Simulation summary

## α-beryllia, O-site As (As<sub>O</sub>), with the pure elements as reservoirs
rev-vdW-DF2 with HSE06 band edges results
remark: not converged with the cell's size; not checked against measurements
formation energy ΔE<sub>f</sub> with the Fermi level at the center of the bandgap: 12.68 eV
energetically most favorable charge state, Fermi level halfway between VBM and CBM: -1 e

## 5-layer stack of BN in Ab Ca Ab Ca Ac stacking, sites lettered from the bottom, anions in capitals
r2SCAN+rVV10 results
perpendicular separation of neighbouring atomic planes across the gap between layers 1 and 2 from the bottom: 3.275 Å
perpendicular separation of neighbouring atomic planes across the gap between layers 2 and 3 from the bottom: 3.261 Å
perpendicular separation of neighbouring atomic planes across the gap between layers 3 and 4 from the bottom: 3.261 Å
perpendicular separation of neighbouring atomic planes across the gap between layers 4 and 5 from the bottom: 3.285 Å

## reaction of adsorbed Ti(NH<sub>3</sub>)Cl to give adsorbed Ti(HCl)(NH<sub>2</sub>) on a slab of TiN(100) terminated by N/Ti
RPBE//rev-vdW-DF2 results
intrinsic activation energy of the surface step, from the adsorbed reactant: 1.79 eV

## dissociative (e,2e) ionization of gas-phase CoCl(CO) to CO⁺ and neutral CoCl
ωB97M-V//ωB97X-D3(BJ) results
remark: not checked against measurements
E<sub>th</sub> (thermochemical, 0 K): 15.78 eV

## gas-phase dissociation Hf(vinyl)4⁻ → Hf(vinyl)3⁻ + C2H3
ωB97M-V//ωB97X-D3(BJ) results
remark: not checked against measurements
D(0 K): 3.75 eV

## amorphous oxide of In and Ga in the atomic ratio 1:1, In atom (bonded to 5 O at 2.05 to 2.29 Å), defect-free, quenched sample 2
LAK on r2SCAN geometries results
remark: such values missed their lab check, which had only other elements; a learned potential made the glass; the sign means little, as η is near 1
¹¹⁵In quadrupole coupling C_Q (eQV_zz/h): -252 MHz

## gas-phase dissociative electron attachment e⁻ + Ru(allyl)I(CO)2 → Ru(allyl)(CO)2⁻ + I
PBE0-D3(BJ)//ωB97X-D3(BJ) results
remark: not checked against measurements
E<sub>th</sub> (thermochemical, 0 K): 0.50 eV

## In<sub>2</sub>O<sub>3</sub> (amorphous), O atom (neighbours In at 2.16 Å (which has 5 O), In at 2.16 Å (5 O), In at 2.23 Å (5 O), In at 2.28 Å (5 O); 2.29 Å from the defect) at an O vacancy (charge +2; the missing O was bonded to 4 In; nearest metals In at 2.2 Å, In at 2.4 Å, In at 2.4 Å, In at 2.7 Å and In at 4.0 Å)
HSE06 on r2SCAN geometries results
remark: such values missed their lab check; a learned potential made the glass
oxygen-17 quadrupolar coupling C_Q: 1.52 MHz
quadrupolar asymmetry parameter η<sub>Q</sub>: 0.47

## amorphous InGaZnO<sub>4</sub> generated with a cooling rate of 270 K/ps, In atom (bonded to 6 O; 3.97 Å from the defect) at an O vacancy (charge 0; the missing O was bonded to 1 In, 1 Ga and 2 Zn; nearest metals Zn at 1.7 Å, Zn at 1.7 Å, Ga at 1.7 Å, In at 2.4 Å and In at 3.4 Å)
HSE06 on r2SCAN geometries results
remark: such values missed their lab check, which had only other elements; a learned potential made the glass; includes a lasting rearrangement of the glass
¹¹⁵In quadrupole coupling C_Q (eQV_zz/h): -152 MHz

## Zr(NMe2)4 adsorbed on fluorinated monoclinic ZrO2(-111), with 18.0 F per nm², coverage 0.75 per nm², intact
r2SCAN+rVV10 results
remark: the surface is metastable, as it has a lower form; a bond of the surface opens
E<sub>def</sub>,surf: 2.02 eV
adsorbate deformation energy: 2.01 eV
interaction energy of the deformed adsorbate and surface: -6.76 eV
dispersion component of the adsorption energy from the nonlocal correlation functional: -0.97 eV

## MoSi<sub>2</sub> (molybdenum disilicide) [#139], unsupported (001) film with a thickness of 0.78 nm, made, 6 atomic layers, both faces Si-terminated and cut 1.29 Å above the next Mo layer, with 9.7 Cl atoms/nm² adsorbed in an ordered layer on the top face, 300 K, current along [010]
RPBE on rescaled r2SCAN geometries results
remark: not checked against measurements; the adsorbed atoms are so close that they probably repel and overlap
ballistic conductance per width G/W at -0.2 eV relative to the Fermi level: 5.11 G₀/nm
ballistic conductance per width G/W at -0.1 eV relative to the Fermi level: 5.04 G₀/nm
ballistic conductance per width G/W at +0.1 eV relative to the Fermi level: 7.74 G₀/nm
ballistic conductance per width G/W at +0.2 eV relative to the Fermi level: 5.45 G₀/nm

## Rh(PF<sub>3</sub>)(g) dissociating to Rh(g) and PF<sub>3</sub>(g)
r2SCAN-D4//ωB97X-D3(BJ) results
remark: not checked against measurements; a ground state's spin is unsure; an atom's spin-orbit lowering may be too small
ΔE<sub>diss</sub>(0 K): 2.33 eV

## C (carbon) [#227], substitutional Ga (Ga<sub>C</sub>), net spin 2 μB at charge +1 and 1 μB at charge 0
HISS results
remark: the carrier changes its orbital on the way; from an extrapolated curve; such barriers missed their lab check, and real ones can be far lower
classical hole trapping barrier from configuration-coordinate potential energy curves, defect charge 0 before capture: 0.00 eV

## amorphous oxide of In and Zn in the atomic ratio 1:2, In atom (with a share of the trapped electrons; neighbours O at 2.14, 2.15 and 2.17 Å; nearest metal Zn at 2.63 Å; 1.3 Å from the defect) at an O vacancy (charge 0; the missing O was bonded to 1 In and 3 Zn; nearest metals In at 1.3 Å, Zn at 1.7 Å, Zn at 2.4 Å, Zn at 2.6 Å and Zn at 3.5 Å)
DFT (r2SCAN) results
remark: not checked against measurements; a learned potential made the glass; with the core hole its sign may differ
initial-state chemical shift of the In 1s binding energy from its mean in the defect-free film: 0.72 eV
In 1s BE shift (initial state only, same atom, defective minus pristine): 0.63 eV

## N adlayer on the Ni(111) surface, 0.85 nm² cell
r2SCAN+rVV10//rev-vdW-DF2 results
remark: not checked against measurements; the surface itself rearranges
integral formation energy per adsorbate at 9.4 nm⁻², referred to gaseous N<sub>2</sub>: -0.09 eV

## hydrogenated amorphous silicon carbonitride (SiCN:H) with 39% H (modelled as Si36N22C28H54), reaction Si-N + H2O → Si-OH + H-N of one molecule with one Si-N bond, at one 1.75 Å bond picked for a low transition state, with the attacked Si bonded to 1 H and 3 N, and the leaving N to 3 Si at angles of 113° and 122° to the bond
rev-vdW-DF2 on r2SCAN+rVV10 geometries results
remark: the same calculation in r2SCAN+rVV10 missed its lab check on reaction energies; the glass is a bond-switching model
reaction energy ΔE referenced to the isolated molecule and the bare glass, negative if favorable: -0.04 eV

## amorphous Si3N4 with 4.3 NH2 and 4.3 NH per nm², reaction [C4H7O2]* + Ru(EtCp)2 → EtCp* + [C4H7O2]Ru(EtCp) (Ru(EtCp)2 = bis(ethylcyclopentadienyl)ruthenium) at a full inhibitor layer of butanoic acid (bound by nPrCOOH + NH2* → C4H7O2* + NH3; 4.3 per nm²), 1.16 nm² cell
optB88-vdW//r2SCAN+rVV10 results
remark: not checked against measurements; from a constrained structure, not a true saddle; its edge-sharing tetrahedra may be unusually reactive; one patch of a glass that a learned potential made; the slab has a lower form
energy of the transition state with respect to the separated reactants: 7.27 eV
activation energy from the adsorbed state: 8.34 eV

## HfN (hafnium mononitride) [#225], Mn diffusing by the vacancy mechanism, on Hf's site, paired with a vacancy of Hf
RPBE on r2SCAN geometries results
remark: the same calculation in r2SCAN missed its lab check
activation energy of diffusion at a fixed vacancy concentration: 3.15 eV

## InAs (indium(III) arsenide) [#186], (0001) I3 (T2) stacking fault
LDA on r2SCAN geometries results
electron potential-energy step across the fault, towards the cation face: -0.012 eV

## gaseous BBr2
ωB97M-V//PBE0-D3(BJ) results
ground-state multiplicity: 2

## vacancy-compensated Y-doped Pca2₁ ZrO<sub>2</sub>, Y on 6.25% of cation sites and vacancies on 1.56% of O sites, (001) film at +2% biaxial strain, one quasi-random Zr30Y2O63 cell, single domain, axis 1 the long one and 3 along the polarization as counted from fluorite
DFT (LDA) results
remark: not checked against measurements
effective d<sub>33</sub> of a film clamped by its substrate, along the film normal: -6.39 pm/V

## Pd atom adsorbed on the Pd termination of Fe<sub>2</sub>P-type Pd<sub>2</sub>Si(10-11), ideal cut, lowest-energy termination
PBEsol + transition-state theory with r2SCAN vibrations results
remark: the same calculation in r2SCAN missed its lab check on pure metals' adatoms; the vibrations may not be converged with the k-points; the crystal distorts easily, so it may depend on the cell; may be far off, as the crystal is nearly unstable; the path runs obliquely to this direction
log10 of the surface-defect hopping diffusivity in cm²/s at 300 °C, parallel to [010]: -12.7

## gaseous Ru(C2Me2)(CO)4, name: (2-butyne)tetracarbonylruthenium
ωB97M-V//ωB97X-D3(BJ) results
energy of the optimised cation relative to the vertically ionised molecule: -1.04 eV

## V (vanadium) [#229], coherent (112) twin boundary, after sliding sideways from the ideal structure, under 2% compressive biaxial strain in the plane
LDA on r2SCAN geometries results
remark: not checked against measurements
planar fault energy: 288 mJ/m²

## Cu3SbSe4 [I-42m]
DFT (r2SCAN) results
lattice constant a: 5.664 Å
cell parameter along the c axis: 11.289 Å
expt.: a = 5.661, c = 11.28 Å (diffraction)

## free pair of neutral hydrogen and manganese atoms, lowest electronic state found, spin-unrestricted
scalar-relativistic r2SCAN results
expectation value of the total spin-squared operator S² at r = 0.05 Å: 6.02
expectation value of the total spin-squared operator S² at r = 0.07 Å: 6.02
expectation value of the total spin-squared operator S² at r = 0.1 Å: 6.02
expectation value of the total spin-squared operator S² at r = 0.125 Å: 6.02
expectation value of the total spin-squared operator S² at r = 0.15 Å: 6.02
expectation value of the total spin-squared operator S² at r = 0.2 Å: 6.02

## aqueous equilibrium [MoO3(OH)]⁻ + C4H6O6 ⇌ [MoO2(C4H4O6)(OH)(H2O)]⁻, ligand, in any protonation state: L-tartrate
ωB97M-V/SMD//B3LYP-D4 with 12 explicit outer waters plus a DLPNO-CCSD(T) correction found without them results
remark: not checked against measurements, and ωB97M-V/SMD's mean absolute error on binding constants is 1.8 log units
decimal logarithm of the equilibrium constant K at 25 °C: 2.6

## amorphous In-Ga oxide (In:Ga = 3:1), O atom (neighbours In at 2.12 Å (which has 5 O), In at 2.15 Å (6 O), In at 2.31 Å (5 O), In at 2.33 Å (5 O); 2.76 Å from the defect) at an O vacancy holding one H (charge +1; as H on metal; the missing O was bonded to 3 In and 1 Ga; nearest metals In at 2.0 Å, In at 2.2 Å, In at 2.3 Å, Ga at 2.9 Å and In at 3.7 Å)
r2SCAN ΔSCF results
remark: not checked against measurements; a learned potential made the glass; without the cell's charged background, about 0.2 eV higher per unit of positive charge
XPS chemical shift ΔE<sub>b</sub> of the O 1s level relative to its mean in the defect-free film: -0.11 eV

## PdSi (palladium monosilicide) [#62], Cl in an interstitial position (Cl<sub>i</sub>)
LAK + defect scattering theory results
remark: not checked against measurements; a host atom left its site as it relaxed
direction-averaged residual resistivity per atomic percent in the dilute limit: 63.3 μΩ cm per at.%

## otherwise Br-passivated Si(001)-2×1 surface, reaction PH3(g) → PH2* + H* (dissociative adsorption) at the two atoms of one dimer (bare Si and bare Si), 2.36 nm² cell
HSE06-D3(BJ)//r2SCAN+rVV10 with a ωB97M-V cluster correction results
remark: not checked against measurements
adsorption energy before reaction (negative if bound): -1.49 eV
energy change on going from the separated reactants to the product: -2.54 eV

## HfZrO4 [P21], C on O's site, an ordered alloy, on the 2a site with 2 Zr + 2 Hf + 4 O neighbours at a mean 2.38 Å
DFT (r2SCAN) results
remark: this charge state isn't settled
Bader charge of the C atom in charge state +6: 2.08 e
Bader charge of the C atom in charge state +4: 1.00 e
Bader charge of the C atom in charge state +3: 0.50 e
Bader charge of the C atom in charge state +1: -0.57 e
Bader charge of the C atom in charge state -1: -1.52 e
Bader charge of the C atom in charge state -2: -1.84 e

## *MoO(CH<sub>3</sub>)Cl → *MoO(CH<sub>3</sub>) + *Cl over Mo(110)
RPBE//rev-vdW-DF2 results
remark: this method puts whole depositions too far uphill
ΔE of reaction with adsorbates at infinite separation: -0.59 eV